Computed values

With SevenNet-l3i5+D3(BJ) (machine-learned potential), we obtain for CsGeF₃ in P2₁/m, monoclinic an average volume per atom of 23 Å3/atom.
Calculations on TiO₂ (titanium oxide) in Pmmn, orthorhombic with r2SCAN yield an average volume per atom of 11 Å3/atom. In the lab, TiO2 (P42/mnm) shows a volume of 10.40 Å³/atom (diffraction).
With LDA, we obtain for SnIn₂Te₄ (tin indium telluride) in R3̄m, rhombohedral an average volume per atom of 30 Å3/atom.
Calculations on CdZn₄S₄Se in I4̄m2, tetragonal with LDA yield an average volume per atom of 20 Å3/atom.
Calculations on SrCaPb₂TeS₃ in Pm, monoclinic with r2SCAN-L yield an average volume per atom of 28 Å3/atom.
Calculations on intermetallic NiPt₃ in Pmmm, orthorhombic with PBEsol yield an average volume per atom of 14 Å3/atom.
With MACE-MPA-0 (machine-learned potential), we obtain for Ti₃MoSi₂ (titanium molybdenum silicide) in Fmm2, orthorhombic (+2% uniaxial strain parallel to [010]) an average volume per atom of 15 Å3/atom.
With HISS+SOC, we obtain for intermetallic ZnSnBi₂ in R3m, rhombohedral an average volume per atom of 34 Å3/atom.
Calculations on ordered TiSe₀.₅S₀.₅ in Imma, orthorhombic with BEEF-vdW (remark: doubtful: it relaxed to a cell whose proportions differ from the given one's by over 8%) yield an average volume per atom of 19 Å3/atom.
With GAM, we obtain for InGa₃P₃Sb in R3m, rhombohedral ((0001) biaxial strain, ε = +1%) an average volume per atom of 25 Å3/atom.
With AM05, we obtain for pyrite-type MgO₂ (+1.5% uniaxial strain parallel to [001]) an average volume per atom of 10 Å3/atom.
With rVV10, we obtain for InGeCrF₆ in P3, trigonal (-0.75% uniaxial strain parallel to [112̄0]) an average volume per atom of 16 Å3/atom.